{"compound": "cubic ordered Ta0.125Nb0.875Mn2Sn", "space_group": "Fm-3m, cubic", "method": "r2SCAN", "density [g/cm³]": 8.35, "energy above competing phases [meV/atom]": 12, "cohesive energy [eV/atom]": 4.19, "states at Fermi level [per eV per atom]": 0.40}
{"compound": "monoclinic Cu3NiO6", "space_group": "P21, monoclinic", "method": "r2SCAN+U", "largest atomic moment [μB]": 1.06, "magnetisation [T]": 0.12, "size of the spin polarisation at Fermi level [%]": 100}
{"compound": "orthorhombic ScNi", "space_group": "Cmcm, orthorhombic", "method": "r2SCAN", "volume [Å³/atom]": 16.3, "lab value": "ScNi (Pm-3m): volume 15.94 Å³/atom (diffraction)"}
{"compound": "triclinic In2B", "space_group": "P-1, triclinic", "system": "non-spin-polarized", "method": "r2SCAN", "density [g/cm³]": 6.18, "cohesive energy [eV/atom]": 3.64, "states at Fermi level [per eV per atom]": 0.128}
{"compound": "orthorhombic La2MnN4", "space_group": "Pnma, orthorhombic", "system": "j: 0.2, double counting: fixed, bands: r2scan, kelvin: 600", "method": "r2SCAN+DMFT at 600 K with J = 0.2 eV and a fixed double counting, paramagnetic", "paramagnet's gap by DMFT [eV]": 0.0, "mass enhancement by DMFT": 1.29, "electronic heat capacity coefficient γ by DMFT, per formula unit [mJ/(mol K²)]": 16.9, "paramagnet's largest lasting local moment along one axis by DMFT [μB]": 0.34, "largest instantaneous local moment along one axis by DMFT [μB]": 1.68}
{"compound": "Sr3As4O12Br2", "space_group": "R-3", "method": "r2SCAN+rVV10", "magnetic moment [μB/atom]": 0.00}
{"compound": "monoclinic CuGa2RhS5", "space_group": "Cm, monoclinic", "method": "r2SCAN+rVV10", "volume [Å³/atom]": 18.9}
{"compound": "orthorhombic Cs3Tl2Pb4", "space_group": "Immm, orthorhombic", "method": "HSE06", "calculated band gap [eV]": 0.71}